First-principles data

AlCu (R-3m) | PBEsol | elastic constant C13 70.34 GPa | elastic constant C33 271.7 GPa | elastic constant C44 51.71 GPa | Poisson's ratio (Hill average) 0.331 | longitudinal speed of sound in a polycrystal 5.655 km/s | transverse speed of sound in a polycrystal 2.842 km/s
BaCu₂Se₂ (I4/mmm), with the lattice vectors of BaCu₂S₂ | PBEsol+U | computed band gap 0.21 eV [measured: unstrained BaCu2Se2 (Pnma): band gap 1.8 eV (powder, 295 K, diffuse reflectance)]
TaNbP2 (P4/mmm) | MACE-MPA-0 (machine-learned potential) (remark: without LO-TO splitting) | top optical phonon 280 cm⁻¹
magnesium oxide (Fm-3m), shear strain of +1.5% between the [001] and [110] directions | rigid-ion Morse (force field) | energy relative to the unstrained cell 0.703 meV/atom | shear stress 1.577 GPa
TaMo2CN2 (P-6m2) | PBEsol | bulk modulus 372 GPa
NiAs-type IrSn, (0001) in-plane biaxial strain of -0.8% | PBEsol | strain normal to the (0001) plane 0.693 %
Zn₂STe (P-4m2) | LDA | volume 22.8 Å³ per atom
xenotime yttrium phosphate | PBE | lowest optical phonon at the zone centre (negative if imaginary) 119.8 cm⁻¹
MgTi₃B₈ (P6/mmm) | PBEsol | energy of formation -0.84 eV per atom
BaAlGeH (P3m1), at 8 GPa | PET-MAD-S 1.6 (machine-learned potential) | volume 18.8 Å³ per atom [measured: BaAlGeH (P3m1) at ambient pressure: volume 21.32 Å³/atom (300 K, diffraction)]
body-centered tetragonal indium, (001) in-plane biaxial strain of +0.5% | r2SCAN | density of states within about 0.2 eV of the Fermi level 0.432 states/eV per atom | mean Fermi velocity 15.72 10⁵ m/s | Drude plasma energy (mean over directions) 10.85 eV | Drude plasma energy (in the basal plane) 11.08 eV | Drude plasma energy (along c) 10.37 eV | resistivity times mean free path, ρλ (mean over directions) 7.060 10⁻¹⁶ Ω m² [measured: unstrained In (I4/mmm): plasma energy 10.9 eV (unrestricted Drude plus two-Lorentz fit)]
NiRhAl₂ (P4/mmm) | LDA | lowest optical phonon at the zone centre (negative if imaginary) 159.4 cm⁻¹
Ba₂CuO₂Cl (R-3m) | PET-OMAD-S (machine-learned potential) | bulk modulus 44 GPa
CaScGeH (P-6m2) | PET-OMAD-S (machine-learned potential) (remark: without LO-TO splitting) | top optical phonon 1108 cm⁻¹
K3OI (Pm-3m) | PBEsol | volume 29.2 Å³ per atom [measured: volume 29.49 Å³/atom (diffraction)]
gold(I) sulfide (Pn-3m), at 4 GPa | HSE06+D3(BJ) | computed smallest direct gap 2.703 eV
BN (F-43m), at 8 GPa | PBEsol | lattice constant a 3.583 Å | density 3.582 g/cm³ | mean distance to the nearest neighbour 1.552 Å | shortest distance from B to its first shell of neighbours 1.552 Å | longest distance from B to its first shell of neighbours 1.552 Å | change in volume -1.981 % [measured: BN (cubic, F-43m) at ambient pressure: a = 3.62 Å, density 3.49 g/cm³ (polycrystal, compact pressed at 2440 C, no residual graphitic BN, water immersion)]
NiCuAl₃ (P3m1) | r2SCAN (remark: without LO-TO splitting) | top optical phonon 391 cm⁻¹
YAu₂Sn (Fm-3m) | LDA | energy of formation -0.77 eV per atom
Ge₅Si (P3m1), (11-20) in-plane biaxial strain of +1.5% | PBEsol | energy relative to the unstrained cell 5.097 meV/atom | mean in-plane stress, positive in tension 2.360 GPa
CdAlGaS4 (I-4) | PET-OMAD-S (machine-learned potential) | elastic Debye temperature 298.7 K
NbCo₂Ga (P4/mmm) | PBEsol | resistivity at 300 K 16.7 μΩ cm
Mg₄PbSi (P4/mmm) | PBEsol | bulk modulus 47 GPa
Nb3VFe4Sb4 (P-43m) | PBEsol | energy of formation -0.37 eV per atom